First-principles data

1. KSbF6 [No. 225]: GGA-PBEsol atomic volume 23.2 Å³/atom
2. intermetallic Fe5Co3Pt2 [No. 123]: SevenNet-l3i5 (machine-learned potential) atomic volume 12.2 Å³/atom
3. titanium vanadium arsenide TiVAs [No. 129]: r²SCAN atomic volume 14.8 Å³/atom
4. SnGe6Si [No. 82]: r²SCAN atomic volume 23.8 Å³/atom
5. Cs3K3H4F2 [No. 5]: r²SCAN atomic volume 25.9 Å³/atom
6. Sc2Ti2Ni8AlGa3 [Cm]: SevenNet-0 (machine-learned potential) atomic volume 14.0 Å³/atom
7. hcp Au: GGA-PBEsol atomic volume 17.0 Å³/atom [experiment: volume = 17.77 Å³/atom (diffraction)]
8. potassium manganese fluoride KMnF4 [No. 14]: HSE atomic volume 14.7 Å³/atom [experiment: volume = 14.23 Å³/atom (diffraction)]
9. Mg2Zn2SiGeO8 [Cm]: r²SCAN atomic volume 11.4 Å³/atom
10. GdNi3PdIn [R3m]: GGA-PBEsol atomic volume 15.0 Å³/atom
11. intermetallic YScGa [No. 62]: r2SCAN+SOC atomic volume 23.7 Å³/atom
12. Sr2Au2PAs [No. 187]: GGA-PBEsol atomic volume 23.3 Å³/atom
13. palladium telluride Pd2Te3 [No. 12]: PET-OMat-S (machine-learned potential) atomic volume 24.5 Å³/atom
14. intermetallic FeRuRh8Ni2 [No. 8]: r²SCAN atomic volume 13.3 Å³/atom
15. cesium lead bromide Cs2PbBr4 [No. 12]: HSE atomic volume 41.4 Å³/atom
16. Nb4Ru4CN3 [No. 107]: r2SCAN+SOC atomic volume 12.0 Å³/atom
17. intermetallic Ta4Ru [No. 87]: PET-MAD-S 1.6 (machine-learned potential) atomic volume 17.0 Å³/atom
18. NaLi2Ca6N3Te3 [No. 12]: r²SCAN atomic volume 20.9 Å³/atom
19. SnGe8C [Cm]: MACE-MPA-0 (machine-learned potential) atomic volume 21.8 Å³/atom
20. TaSi2C3 [No. 156]: GGA-PBEsol atomic volume 10.8 Å³/atom
21. intermetallic Ag6SnBi [No. 123]: PET-OMAD-S (machine-learned potential) atomic volume 18.9 Å³/atom
22. intermetallic TiMnPdCd [No. 47]: GGA-PBEsol (remark: doubtful) atomic volume 15.1 Å³/atom
23. intermetallic HfZr2Ag [No. 123]: r2SCAN+D3(BJ)-ATM atomic volume 21.2 Å³/atom
24. strontium lanthanum zinc silicide SrLaZn2Si2 [No. 164]: PET-OMat-S (machine-learned potential) atomic volume 23.5 Å³/atom
25. CeAu2Ge2 [Fmmm]: r²SCAN (remark: doubtful) atomic volume 20.6 Å³/atom
26. intermetallic TaCo2 [No. 63]: GGA-PBEsol atomic volume 12.2 Å³/atom [experiment: TaCo2 (Fd-3m): volume = 12.59 Å³/atom (diffraction)]
27. intermetallic Pd4Cu [No. 69]: EAM (force field) atomic volume 14.2 Å³/atom
28. PuB12 [Fm-3m]: PET-OMat-S (machine-learned potential) atomic volume 8.0 Å³/atom
29. Pt2Co4Ni3IrAl10 [No. 8]: GGA-PBEsol atomic volume 12.3 Å³/atom
30. intermetallic FePd8CuNi [No. 8]: PET-OMat-S (machine-learned potential) atomic volume 14.4 Å³/atom
31. intermetallic YNiGa [No. 62]: r²SCAN atomic volume 17.8 Å³/atom
32. Mg2RuAl [Cmcm]: PET-OMat-S (machine-learned potential) atomic volume 17.8 Å³/atom